Simulation summary

DFT-LDA gives P_O in SrHfCO (No. 160) (1-in-7 replacement) a calculated largest gap near EF of 0.667 eV and a calculated HOMO-LUMO gap of 0.000 eV.
hybrid DFT (HSE06) gives Ba2TiSnO6 (No. 38) a calculated largest gap near EF of 3.702 eV and a calculated HOMO-LUMO gap of 3.702 eV.
HSE06@PBE predicts that defect chalcopyrite cadmium gallium telluride (No. 82) has a calculated largest gap near EF of 1.935 eV and a calculated HOMO-LUMO gap of 1.935 eV.
DFT (PBEsol) predicts that tetragonal PbTiO3 (P4mm) has a calculated largest gap near EF of 1.906 eV and a calculated HOMO-LUMO gap of 1.906 eV.
DFT (PBEsol) predicts that Ta_Ti in tausonite (strontium titanium oxide) (1-in-7 replacement) has a calculated largest gap near EF of 2.044 eV and a calculated HOMO-LUMO gap of 0.000 eV. In experiments on undoped SrTiO3 (perovskite, Pm-3m), the band gap is 3.25 eV (indirect).
HSE06@PBE gives a neutral Cd-on-Sn antisite in MgCdSnSiO6 (R3) (70-atom cell) a calculated largest gap near EF of 2.867 eV, a calculated HOMO-LUMO gap of 1.101 eV, a total spin moment per cell of 2 Bohr magnetons and a largest local magnetic moment (spin contribution) of 0.160 Bohr magnetons.
HSE06@PBE predicts that Ge_Si in willemite-II trisilicon tetranitride (1-in-12 replacement) has a calculated largest gap near EF of 5.163 eV and a calculated HOMO-LUMO gap of 5.163 eV. Experiment gives undoped Si3N4 (amorphous) a band gap of 5.0 eV (approximate value).
DFT (PBEsol) predicts that neutral In_Ga (site 4 of 4) in InGa4AlN6 (No. 8) (36-atom supercell) has a calculated largest gap near EF of 1.500 eV and a calculated HOMO-LUMO gap of 1.500 eV.
HSE06@PBE gives a neutral Se vacancy in a sheet of Ge2SSe (32-atom cell) a calculated largest gap near EF of 1.322 eV and a calculated HOMO-LUMO gap of 1.322 eV.
DFT (r2SCAN) predicts that Ge_P in TiPN3 (No. 15) (1-in-8 replacement) (remark: doubtful: the cells may differ in a second way, such as a distortion that only some of them made, so their differences needn't come from the stated change) has a calculated largest gap near EF of 0.959 eV.
DFT (PBE) predicts that S_N (site 2 of 7) in Y3Sc2Al2N7 (No. 160) (1-in-21 replacement) has a calculated largest gap near EF of 0.342 eV and a calculated HOMO-LUMO gap of 0.000 eV.
hybrid DFT (HSE06) predicts that neutral F_i in zinc-blende Si0.5Ge0.5 (No. 216) (32-atom supercell) has a calculated largest gap near EF of 0.643 eV and a calculated HOMO-LUMO gap of 0.000 eV. Experimentally, Si0.5Ge0.5 (alloy, amorphous) has an optical gap of 1.43 eV (film, hydrogenated a-Si,Ge:H, about 50 at.% Ge, magnetron sputtered, Tauc plot).
DFT-LDA gives neutral V_Si (site 2 of 4) in ordered Sn0.2Si0.8C (No. 156) (30-atom supercell) (remark: doubtful: the moment doesn't fit the electron count, so bands are partly filled on this k-mesh) a calculated largest gap near EF of 0.568 eV and a calculated HOMO-LUMO gap of 0.000 eV.
TPSS gives O_Br in Na2BrF (No. 123) (1-in-8 replacement) a calculated largest gap near EF of 4.256 eV and a calculated HOMO-LUMO gap of 0.000 eV.
HSE03 predicts that CuMnO2 (No. 2) has a calculated largest gap near EF of 1.752 eV, a calculated HOMO-LUMO gap of 1.752 eV and a largest local magnetic moment (spin contribution) of 3.732 Bohr magnetons. Experimentally, it has an ordered moment of 3.05 μB (triclinic, magnetically ordered, powder, for Mn, earlier neutron diffraction).
hybrid DFT (HSE06) predicts that Bi substituting for Mg (site 2 of 2) in Mg4ZrSnO8 (P2/m) (25% Bi) (remark: doubtful) has a calculated largest gap near EF of 0.542 eV, a total spin moment per cell of 0.069 Bohr magnetons and a largest local magnetic moment (spin contribution) of 0.019 Bohr magnetons.
DFT (PBE) predicts that SnGeSi4 (No. 2) has a calculated largest gap near EF of 0.546 eV and a calculated HOMO-LUMO gap of 0.546 eV.
DFT-LDA gives O_F (1-fold site) in thallium tetrafluoroaluminate (No. 123) (doped with 12.5% oxygen) (remark: doubtful: the moment doesn't fit the electron count, so bands are partly filled on this k-mesh) a calculated largest gap near EF of 2.828 eV and a calculated HOMO-LUMO gap of 0.000 eV.
PBE0 predicts that ordered Mg0.5Zn0.5Se (No. 156) has a calculated largest gap near EF of 3.287 eV and a calculated HOMO-LUMO gap of 3.287 eV.
hybrid DFT (HSE06) predicts that neutral V_Ru in pyrite-type ruthenium ditelluride (24-atom supercell) has a calculated largest gap near EF of 0.209 eV, a calculated HOMO-LUMO gap of 0.000 eV, a total spin moment per cell of 0.002 Bohr magnetons and a largest local magnetic moment (spin contribution) of 0.001 Bohr magnetons. Experimentally, undoped RuTe2 (Pa-3) has a band gap of 0.39 eV (single crystal, optical absorption).
mBJ predicts that Sn_P in boron monophosphide (No. 44) (-1.2% biaxial strain in the (110) plane, 1/16 doping) has a calculated largest gap near EF of 1.214 eV and a calculated HOMO-LUMO gap of 0.000 eV. In the lab, undoped BP (F-43m) shows a band gap of 2.0 eV (300 K).
PBEsol+D3 predicts that a nanosheet of ordered In0.5Ga0.5Te has a calculated largest gap near EF of 1.198 eV and a calculated HOMO-LUMO gap of 1.198 eV.
HSE06@PBE predicts that a neutral Ge-on-Si antisite (next to 1 C) in Ge2Si5C (I-4) (32-atom cell) has a calculated largest gap near EF of 0.851 eV and a calculated HOMO-LUMO gap of 0.851 eV.
DFT (r2SCAN) predicts that neutral V_P (site 2 of 2) in Al3SbP2 (No. 9) (36-atom supercell) has a calculated largest gap near EF of 0.278 eV and a calculated HOMO-LUMO gap of 0.054 eV.